Calculated properties

[r²SCAN] monoclinic Ag2GeTe3 (space group Cc): band gap Eg neglecting spin-orbit coupling (r2SCAN) = 0.18 eV [experimental value: Ag2GeTe3 (phase not stated): band gap = 0.25 eV (thermal gap, transport)]
[r²SCAN] monoclinic Ba(N3)Br (space group P2_1/m): band gap Eg neglecting spin-orbit coupling (r2SCAN) = 4.44 eV
[r²SCAN] orthorhombic Rb3NaTe2 (space group Ibam): band gap Eg neglecting spin-orbit coupling (r2SCAN) = 2.39 eV
[r²SCAN] monoclinic TiSnTe6 (space group C2/m): band gap Eg neglecting spin-orbit coupling (r2SCAN) = 0.47 eV
[r²SCAN] Tl2HCl3 (space group P-1): band gap Eg neglecting spin-orbit coupling (r2SCAN) = 3.81 eV
[r²SCAN] C8H15NO2 (space group P-1): band gap Eg neglecting spin-orbit coupling (r2SCAN) = 5.49 eV
[r²SCAN] monoclinic CsRhP2S7 (space group C2): band gap Eg neglecting spin-orbit coupling (r2SCAN) = 1.59 eV
[r²SCAN] CuScW2O8 (space group P-1): band gap Eg neglecting spin-orbit coupling (r2SCAN) = 1.10 eV
[r²SCAN] tetragonal LaYCu2O2Te2 (space group P4mm): band gap Eg neglecting spin-orbit coupling (r2SCAN) = 1.50 eV
[r²SCAN] rhombohedral HgZr4S8 (space group R-3m): band gap Eg neglecting spin-orbit coupling (r2SCAN) = 0.15 eV
[r²SCAN] orthorhombic BaMgSnS4 (space group Fdd2): band gap Eg neglecting spin-orbit coupling (r2SCAN) = 3.10 eV
[r²SCAN] C29H28O4 (space group I-4): band gap Eg neglecting spin-orbit coupling (r2SCAN) = 4.02 eV
[r²SCAN] C14H13BrN2O2S (space group P-1): band gap Eg neglecting spin-orbit coupling (r2SCAN) = 2.93 eV
[r²SCAN] KBeInCl4 (space group P21/m): band gap Eg neglecting spin-orbit coupling (r2SCAN) = 4.31 eV
[r²SCAN] monoclinic C4H3AgN2O (space group P2_1/c): band gap Eg neglecting spin-orbit coupling (r2SCAN) = 2.70 eV
[r²SCAN] hexagonal Ca10V6O25 (space group P-6): band gap Eg neglecting spin-orbit coupling (r2SCAN) = 2.69 eV
[r²SCAN] triclinic ZnGa2TeS3 (space group P1): band gap Eg neglecting spin-orbit coupling (r2SCAN) = 2.15 eV
[r²SCAN] orthorhombic Sr3Te2Se (space group Immm): band gap Eg neglecting spin-orbit coupling (r2SCAN) = 2.16 eV
[r²SCAN] monoclinic CsBeP (space group C2/m): band gap Eg neglecting spin-orbit coupling (r2SCAN) = 2.09 eV
[r²SCAN] tetragonal KAlSnS4 (space group I-4): band gap Eg neglecting spin-orbit coupling (r2SCAN) = 3.38 eV
[r²SCAN] orthorhombic KRhSnO4 (space group Imma): band gap Eg neglecting spin-orbit coupling (r2SCAN) = 1.64 eV
[r²SCAN] CuZn2AlS4 (space group I-42m): band gap Eg neglecting spin-orbit coupling (r2SCAN) = 2.20 eV
[r²SCAN] CsK2AgBr4 (space group Cmcm): band gap Eg neglecting spin-orbit coupling (r2SCAN) = 3.56 eV
[r²SCAN] tetragonal Cd2GeSe4 (space group I-42m): band gap Eg neglecting spin-orbit coupling (r2SCAN) = 1.84 eV
[r²SCAN] alpha-cesium bifluoride (space group I4/mcm): band gap Eg neglecting spin-orbit coupling (r2SCAN) = 7.33 eV
[r²SCAN] cubic Ba2PbZrO6 (space group Fm-3m): band gap Eg neglecting spin-orbit coupling (r2SCAN) = 2.79 eV
[r²SCAN] RbNaMoS4 (space group P21/m): band gap Eg neglecting spin-orbit coupling (r2SCAN) = 1.59 eV
[r²SCAN] orthorhombic Ca3ZnAl4O10 (space group Pca2_1): band gap Eg neglecting spin-orbit coupling (r2SCAN) = 4.25 eV
[r²SCAN] spinel cadmium aluminum selenide: band gap Eg neglecting spin-orbit coupling (r2SCAN) = 2.05 eV [experimental value: CdAl2Se4 (I-4): band gap = 3.08 eV (13 K, optical energy gap)]
[r²SCAN] tetragonal Cu2MgTiS4 (space group I-42m): band gap Eg neglecting spin-orbit coupling (r2SCAN) = 1.00 eV
[r²SCAN] orthorhombic CuIrSiS4 (space group Imma): band gap Eg neglecting spin-orbit coupling (r2SCAN) = 1.40 eV
[r²SCAN] tetragonal K3AgSn3Se8 (space group P4/nbm): band gap Eg neglecting spin-orbit coupling (r2SCAN) = 1.48 eV [experimental value: band gap = 1.8 eV]